DFT results

Measurements on unstrained CaO (Fm-3m) find a highest zone-centre phonon of 311 cm⁻¹. When rock-salt CaO (-1.6% [110] uniaxial strain) is calculated with PBEsol (remark: without LO-TO splitting), the top optical phonon is 292 cm-1.
When ZrTl₂F₆ (P3̄m1) (under 7.5 GPa) is calculated with r2SCAN (remark: without LO-TO splitting), the top optical phonon is 598 cm-1.
When SnPdSb (F4̄3m) is calculated with r2SCAN, the energy of formation is -0.3 eV/atom.
We ran r2SCAN on MgCa₇Si₄ (P4̄3m) and found that its mean lattice thermal conductivity at 300 K is 3.223 W/(m K) and its mean lattice thermal conductivity at 300 K with a single isotope of each element is 3.259 W/(m K).
When Ca₃BAsO₃ (P6₃/mmc) is calculated with r2SCAN, the static permittivity is 13.
When SbRh3 (Pm-3m) (+2.4% biaxial strain in the (001) plane) is calculated with PBEsol+SOC, the density of states within about 0.2 eV of the Fermi level is 0.639 states/eV per atom, the mean Fermi velocity is 3.085 10⁵ m/s, the energy relative to the unstrained cell is 16.71 meV/atom and the mean in-plane stress, positive in tension is 7.243 GPa.
We ran revM11 on Ca2SbBr (P4/mmm) and found that its theoretical band gap is 4.8 eV.
We ran r2SCAN on In₃BP₃Sb (Amm2) and found that its energy of formation is -0.1 eV/atom.
We ran LDA on IrHfLiSi (F4̄3m) and found that its lowest optical phonon at the zone centre (negative if imaginary) is 180.7 cm⁻¹, its mean electronic relative permittivity is 15.64, its long-wavelength refractive index (mean over directions) is 3.955 and its birefringence (extraordinary less ordinary index) is 0.000.
We ran BEEF-vdW on TaNbMoSi6 (P2) and found that its density of states within about 0.2 eV of the Fermi level is 0.317 states/eV per atom.
When DyNaS₂ (R3̄m) (under biaxial strain of -2% in the (112̄0) plane) is calculated with PBEsol, the volume is 21 Å³/atom.
When SrAs₂ (P2₁/m) is calculated with MACE-MPA-0 (machine-learned potential), the energy of formation is -0.8 eV/atom.